Tl3SbS3 (R3m): theory against experiment

Lattice thermal conductivity at 300 K: experiment: 0.42 W/(m K) (thermal conductivity, 300 K) | calculated: DFT (r2SCAN) 0.327 W/(m K); DFT (PBEsol) 0.355 W/(m K)
Electron mass: experiment: 0.12 m_e (10 K, from exciton line shapes in wavelength-modulated reflection) | calculated: rSCAN 0.407 m_e; DFT (PBEsol) 0.275 m_e; DFT (LDA) 0.348 m_e; WC 0.271 m_e; r2SCAN+rVV10 0.51 m_e; DFT (r2SCAN) 0.58 m_e; DFT (PBE) 0.371 m_e
Lattice constant c: experiment: 7.364 Å (diffraction) | calculated: DFT (r2SCAN) 7.511 Å; DFT (PBE) 7.651 Å; DFT (PBEsol) 7.364 Å